{"formula": "tetragonal Sr2BiNbO6", "sg": "I4/m", "xc": "PBE", "remark": "doubtful: it includes the strain energy of another functional's geometry", "energy of formation [eV/atom]": -2.4}
{"formula": "PdAl4", "sg": "Ccce", "xc": "PET-OMat-S (machine-learned potential)", "remark": "without LO-TO splitting", "top optical phonon [cm-1]": 334}
{"formula": "GeSiO4", "sg": "P21/c", "xc": "PBE", "theoretical smallest direct gap [eV]": 2.688}
{"formula": "cubic TiTaRu2", "sg": "Fm-3m", "case": "at 6 GPa", "xc": "r²SCAN", "lowest optical phonon at the zone centre (negative if imaginary) [cm⁻¹]": 173.9}
{"formula": "monoclinic Ge2Bi2SeTe4", "sg": "Cm", "case": "+1% biaxial strain in the (001) plane", "xc": "PBEsol", "remark": "doubtful: the gap is so narrow that the bands may be inverted", "hole mass (harmonic mean over directions) [m_e]": 0.112}
{"formula": "tetragonal Si2CGe", "sg": "I-42d", "xc": "GFN1-xTB (tight binding)", "volume [Å³/atom]": 16}
{"formula": "cubic TlGeI3", "sg": "Pm-3m", "xc": "r²SCAN", "energy of formation [eV/atom]": -0.6}
{"formula": "rhombohedral In3AlO6", "sg": "R3", "case": "+3.6% shear strain between [1-100] and [0001]", "xc": "PBEsol", "remark": "doubtful", "hole mass (harmonic mean over directions) [m_e]": 2.566}
{"formula": "rhombohedral aluminum hydride", "sg": "R-3c", "xc": "PBE", "remark": "doubtful", "volume [Å³/atom]": 9, "lab value": "AlH3 (Pnnm): volume = 9.52 Å³/atom (293 K, diffraction)"}
{"formula": "cubic Sr2OsGaO6", "sg": "Fm-3m", "xc": "r²SCAN", "remark": "not the ground state", "largest spin moment on one atom [μB]": 1.353}
{"formula": "InGaSb2", "sg": "P3m1", "xc": "PBE", "lattice constant a [Å]": 4.533, "lattice constant c [Å]": 7.476, "density [g/cm³]": 5.344, "mean distance to the nearest neighbour [Å]": 2.745, "shortest distance from In to its first shell of neighbours [Å]": 2.823, "longest distance from In to its first shell of neighbours [Å]": 2.872}
{"formula": "orthorhombic BaPb2Sb2", "sg": "Cmc2_1", "xc": "PET-OMat-S (machine-learned potential)", "lowest optical phonon at the zone centre (negative if imaginary) [cm⁻¹]": 33.11}
{"formula": "monoclinic Mg3In2GeO8", "sg": "Cm", "xc": "SevenNet-0 (machine-learned potential)", "shear modulus (Hill average) [GPa]": 52.21, "Young's modulus (Hill average) [GPa]": 138.4, "Poisson's ratio (Hill average)": 0.326, "longitudinal speed of sound in a polycrystal [km/s]": 6.413, "transverse speed of sound in a polycrystal [km/s]": 3.259, "elastic Debye temperature [K]": 473.1}
{"formula": "CuPt-ordered Ga2AsSb", "sg": "R3m", "case": "-2% uniaxial strain along [1-100]", "xc": "LDA", "density of states within about 0.2 eV of the Fermi level [states/eV per atom]": 0.021, "energy relative to the unstrained cell [meV/atom]": 3.038, "uniaxial stress, positive in tension [GPa]": -1.950}
{"formula": "cubic tungsten trioxide", "sg": "Pm-3m", "case": "+1.2% uniaxial strain along [111]", "xc": "GW (G0W0 from PBEsol)", "theoretical smallest direct gap [eV]": 2.229, "lab value": "unstrained WO3 (P21/c): smallest direct gap = 3.5 eV (direct optical gap, photoelectrochemical)"}
{"formula": "orthorhombic VRuO4", "sg": "Cmmm", "case": "+2.4% uniaxial strain along [001], other dimensions held", "xc": "PBE", "density of states at the Fermi level [states/eV per atom]": 0.731, "energy relative to the unstrained cell [meV/atom]": 5.961, "uniaxial stress, positive in tension [GPa]": 7.578}
{"formula": "tetragonal Ba2PbSnO6", "sg": "P4/mmm", "case": "-1% uniaxial strain along [110]", "xc": "r²SCAN", "remark": "doubtful: the average over energy may be far from the value at the Fermi level itself, and can even change the other way", "density of states within about 0.2 eV of the Fermi level [states/eV per atom]": 0.185}
{"formula": "trigonal Zr2NbCN2", "sg": "P-3m1", "xc": "revTPSS", "energy of formation [eV/atom]": -1.3}
{"formula": "rhombohedral Pt3NiAl4", "sg": "R3", "case": "+0.5% biaxial strain in the (0001) plane", "xc": "EAM (force field)", "volume [Å³/atom]": 15}
{"formula": "orthorhombic Fe4O3F5", "sg": "Amm2", "case": "-2.25% uniaxial strain along [010]", "xc": "PBEsol", "net moment [μB/atom]": 0.0}
{"formula": "trigonal ScGe2SbTe5", "sg": "P3m1", "xc": "r²SCAN", "remark": "doubtful: it includes the strain energy of another functional's geometry", "energy of formation [eV/atom]": -0.4}
{"formula": "rhombohedral CoFe", "sg": "R-3m", "xc": "r²SCAN", "net moment [μB/atom]": 2.2, "lab value": "CoFe (phase not stated): saturation moment per atom = 2.4 μB (293 K)"}
{"formula": "Zr3CN2", "sg": "Immm", "case": "+1.2% shear strain between [001] and [010]", "xc": "r²SCAN", "mean distance to the nearest neighbour [Å]": 2.304, "shortest distance from N to its first shell of neighbours [Å]": 2.309, "longest distance from N to its first shell of neighbours [Å]": 2.344}
{"formula": "cubic Pb2HfTiO6", "sg": "Fm-3m", "xc": "LDA", "energy of formation [eV/atom]": -2.7}
{"formula": "Zn4S2SeTe", "sg": "P3m1", "xc": "Stillinger-Weber (force field)", "volume [Å³/atom]": 23}
{"formula": "trigonal In3GaSe3S", "sg": "P3m1", "xc": "PBE+D3(BJ)", "hole mass (harmonic mean over directions) [m_e]": 0.150, "shear modulus (Hill average) [GPa]": 15.86, "Young's modulus (Hill average) [GPa]": 40.09, "elastic constant C11 [GPa]": 70.97, "elastic constant C12 [GPa]": 22.97}
{"formula": "monoclinic GaAl7N8", "sg": "Pm", "xc": "PBE", "static permittivity": 9}
{"formula": "cubic Ga3Te4", "sg": "Fd-3m", "xc": "PBEsol", "bulk modulus [GPa]": 49}
{"formula": "monoclinic Mo4SSe7", "sg": "Pm", "case": "+1.2% uniaxial strain along [100]", "xc": "rev-vdW-DF2", "theoretical smallest direct gap [eV]": 1.113}
{"formula": "monoclinic BiSc3N4", "sg": "C2/m", "xc": "PBE", "hole mass (harmonic mean over directions) [m_e]": 0.412}
{"formula": "tetragonal CdGePb2O4", "sg": "I4mm", "xc": "rVV10", "volume [Å³/atom]": 19}
{"formula": "cubic tin telluride", "xc": "SCAN", "volume [Å³/atom]": 32, "lab value": "volume = 31.55 Å³/atom (diffraction)"}